PBEsol+DMFT gives NbWC2 (niobium tungsten carbide) [Pmm2, No. 25] (superlattice period 3 + 3) a largest lasting moment of a d shell in the paramagnet of 0.121 μB, a largest instantaneous moment of a d shell of 1.656 μB and a mass enhancement of the quasiparticles of 1.041. r²SCAN predicts that Sr2CdSi (strontium cadmium silicide) [Amm2, No. 38] has a reflectance at 589 nm of 38.01 %, a refractive index at 589 nm of 2.357, an extinction coefficient at 589 nm of 1.985, a refractive index at 193 nm of 0.971 and an extinction coefficient at 193 nm of 1.480. PBEsol gives ordered BaMg0.75Cd0.25 [Im-3m, No. 229] a formation energy of -0.12 eV per atom. TM predicts that Pb3SnSeSTe2 [Cm] (1 + 1 superlattice) (remark: doubtful) has a hole mass (harmonic mean over directions) of 0.175 m_e. TPSS gives the Sr-Rh-Ni-Bi compound SrRhNiBi2 [P4/nmm, No. 129] a density of states within about 0.4 eV of the Fermi level of 0.665 states/eV per atom. MACE-MPA-0+D3(BJ) (machine-learned potential) predicts that SnCaSrBaO [Pmm2, No. 25] (superlattice period 2 + 2) has a bulk modulus of 49 GPa. PBEsol gives BiSc3SeS [Pmmm, No. 47] (superlattice period 1 + 1) a calculated band gap of 0.00 eV. PET-OMat-S (machine-learned potential) gives the Hf-Cr-Cu compound HfCrCu6 [P4/mmm, No. 123] (superlattice period 1 + 1) a formation energy of 0.16 eV per atom. WC gives Ti3Ag [Pm-3n] a density of states within about 0.4 eV of the Fermi level of 1.301 states/eV per atom. r2SCAN+rVV10 gives a sheet of MnSeTe (remark: doubtful) a work function of 4.78 eV. r²SCAN gives the Nb-Pd compound Nb5Pd [P4/mmm, No. 123] (remark: doubtful: two programs disagree under PBEsol) a reflectance at 589 nm of 65.18 %, a refractive index at 589 nm of 2.827 and an extinction coefficient at 589 nm of 4.223. Experiment gives InP (F-43m) a shear modulus of 33 GPa, a Young's modulus of 86 GPa and a Poisson's ratio of 0.292 (isotropic average of measured elastic constants). MACE-MPA-0 (machine-learned potential) predicts that rock-salt InP [Fm-3m] has a shear modulus (Hill average) of 36.62 GPa, a Young's modulus (Hill average) of 95.52 GPa, an elastic constant C11 of 146.0 GPa, an elastic constant C12 of 49.01 GPa, an elastic constant C44 of 30.30 GPa and a Poisson's ratio (Hill average) of 0.304. PBEsol gives ordered Mg0.5Cd0.5At2 [I-4, No. 82] (superlattice period 3 + 3) a volume of 43.0 Å³ per atom. AM05 predicts that the Zn-Co compound Zn3Co [I4/mmm, No. 139] has a calculated band gap of 0.00 eV. PET-MAD-S 1.6 (machine-learned potential) gives Ca3MgN [Pm-3m] a bulk modulus of 40 GPa. PBEsol predicts that LaV2Si2C [P4/mmm] has a formation energy of -0.67 eV per atom. HSE06 gives ordered MgSnSb0.5P0.5As [P1, No. 1] (superlattice period 2 + 2) a hole mass (harmonic mean over directions) of 0.201 m_e. HSE12 predicts that the Ca-Mg-La-Ga compound CaMgLa2Ga8 [P-4m2, No. 115] (superlattice period 2 + 2) has a density of states within about 0.4 eV of the Fermi level of 0.403 states/eV per atom. Experimentally, TaS2 (Fmm2) has a volume of 35.06 Å³/atom (diffraction). r2SCAN+D3(BJ) predicts that TaS2 (tantalum disulphide) [R-3m, No. 166] has a volume of 19.6 Å³ per atom. PBEsol gives ordered Hf2In0.5Ga0.5C [R-3m, No. 166] (superlattice period 2 + 2) a formation energy of -0.77 eV per atom. r2SCAN+SOC predicts that the Y-Lu compound YLu [P-3m1, No. 164] (superlattice period 4 + 4) has a density of states within about 0.4 eV of the Fermi level of 1.554 states/eV per atom. r²SCAN gives Ir3SiGe [P2/m, No. 10] (superlattice period 1 + 1) a formation energy of -0.43 eV per atom. When V2N (P-31m) is measured, the formation enthalpy is -264.5 kJ/mol, or -0.9138 eV/atom (298 K). PBEsol predicts that β-divanadium nitride [P-31m, No. 162] has a formation energy of -1.12 eV per atom. HSE06+D3(BJ) predicts that ordered SnSSe0.75Te0.25 [P3m1, No. 156] has a calculated band gap of 0.00 eV. When ScN (Fm-3m) is measured, the band gap is 0.9 eV. GW (G₀W₀@HSE06) gives ScN (scandium(III) nitride) [P42/mnm, No. 136] a calculated band gap of 3.44 eV. r²SCAN gives the Ir-Ni-Au compound Ir3NiAu [P2/m, No. 10] (superlattice period 1 + 1) (remark: doubtful: two programs disagree under PBEsol) a net magnetic moment of 0.25 μB per atom. PBEsol predicts that the Hf-Zr-Ru-Rh compound Hf2Zr2RuRh3 [Cm, No. 8] (superlattice period 2 + 2) has a volume of 17.3 Å³ per atom. MS0 predicts that the Li-Au compound LiAu2 [Fd-3m, No. 227] has a volume of 18.3 Å³ per atom. r²SCAN gives ZnCrN2 (zinc chromium nitride) [P63mc, No. 186] a volume of 9.3 Å³ per atom. rev-vdW-DF2 predicts that a 2D sheet of Po3Bi2 (two stacked monolayers, same orientation, polonium above deeper-lying polonium) has an electron affinity of 4.81 eV. PET-OMat-S (machine-learned potential) gives the Pt-Sn-Pb compound Pt10SnPb [Pmma, No. 51] (superlattice period 2 + 2) a shear modulus (Hill average) of 27.02 GPa, a Young's modulus (Hill average) of 77.49 GPa, a Poisson's ratio (Hill average) of 0.434, a longitudinal speed of sound in a polycrystal of 3.492 km/s, a transverse speed of sound in a polycrystal of 1.194 km/s and an elastic Debye temperature of 158.4 K. PBEsol predicts that Sb2As5P5 [Pc] (2 + 2 superlattice) has a density of 5.172 g/cm³, a mean distance to the nearest neighbour of 2.409 Å, a lattice constant a of 5.541 Å, a lattice constant b of 7.448 Å, a lattice constant c of 13.00 Å and a β of the conventional cell of 112.3 °.